At the rev-vdW-DF2 level, Gd₂Ba₃P₄S₁₆ in Pbcn (remark: in its own antiferromagnetic order) shows a net magnetization of 0.0 μ_B/atom.
At the rev-vdW-DF2 level, GdNO₅H₂ in P2₁ (remark: in its own antiferromagnetic order) shows a net magnetization of 0.0 μ_B/atom.
According to BEEF-vdW, CoTiO₃ (cobalt titanium oxide) in R-3 (remark: in its own antiferromagnetic order) has a net magnetization of 0.0 μ_B/atom.
According to BLYP, BaNiF₄ (barium nickel fluoride) in Cmc2₁ (remark: in its own antiferromagnetic order) has a net magnetization of 0.0 μ_B/atom.
At the GGA-PBEsol level, zircon VGdO₄ (remark: in its own antiferromagnetic order) shows a net magnetization of 0.0 μ_B/atom.
At the r2SCAN+rVV10 level, B2 AlFe (remark: in its own antiferromagnetic order) shows a net magnetization of 0.0 μ_B/atom.
At the vdW-DF3-opt2 level, Ti5Si3 in P63/mcm shows a net magnetization of 0.0 μ_B/atom.
At the BLYP level, rhombohedral TiF₃ in R-3c shows a net magnetization of 0.2 μ_B/atom.
According to B3LYP, 1T-CrTe₂ (remark: in its own antiferromagnetic order) has a net magnetization of 0.0 μ_B/atom. As measured, it has a saturation moment per atom of 0.7 μB (magnetisation).
At the optB88-vdW level, cubic TiEuO₃ (remark: in its own antiferromagnetic order) shows a net magnetization of 0.0 μ_B/atom. When TiEuO3 (I4/mcm) is measured, the saturation moment per atom is 1.386 μB (powder, in a saturating field, 1.3 K, saturation magnetisation above 1.4 T).
At the BLYP level, EuIn₂As₂ (europium indium arsenide) in P6₃/mmc shows a net magnetization of 1.4 μ_B/atom. In the lab, it shows a saturation moment per atom of 1.38 μB (single crystal, in a saturating field, 2 K, magnetization isotherm).
According to B3LYP, TlAgSe₂ (thallium silver selenide) in P-31m has a net magnetization of 0.0 μ_B/atom.
According to r2SCAN+D4, Gd₂CuO₄ (gadolinium copper oxide) in I4/mmm (remark: in its own antiferromagnetic order) has a net magnetization of 0.0 μ_B/atom.
According to r2SCAN+D3, MnBr₂ (manganese bromide) in P-3m1 (remark: D3 may have made this false; in its own antiferromagnetic order) has a net magnetization of 0.0 μ_B/atom.
At the HSE06 level, rock-salt EuSe shows a net magnetization of 3.5 μ_B/atom. Experimentally, EuSe (Fm-3m) has a saturation moment per atom of 3.38 μB.
According to LDA, Ni₂YB₂C in I4/mmm has a net magnetization of 0.0 μ_B/atom.
At the r2SCAN+D4 level, C15 ZrMo2 in Fd-3m shows a net magnetization of 0.0 μ_B/atom.
According to MS2, MnPd in Pm-3m (remark: in its own antiferromagnetic order) has a net magnetization of 0.0 μ_B/atom.
At the optB88-vdW level, hexagonal Pd₂Si shows a net magnetization of 0.0 μ_B/atom.
According to LAK, α-IrV (remark: in its own antiferromagnetic order) has a net magnetization of 0.0 μ_B/atom.
At the LAK level, lacunar spinel Nb₄GaS₈ shows a net magnetization of 0.1 μ_B/atom.
According to RPBE, FeLa₄Sb₂Se₁₀ in Pbcm (remark: in its own antiferromagnetic order) has a net magnetization of 0.0 μ_B/atom.
According to r2SCANh, L12 Pt₃Fe in Pm-3m has a net magnetization of 1.3 μ_B/atom. Experimentally, Pt3Fe (disordered fcc, Fm-3m) has a saturation moment per atom of 1 μB (disordered by cold working, low temperature).
At the vdW-DF2 level, BaMnO₃ (barium manganese oxide) in P6₃mc (remark: in its own antiferromagnetic order) shows a net magnetization of 0.0 μ_B/atom.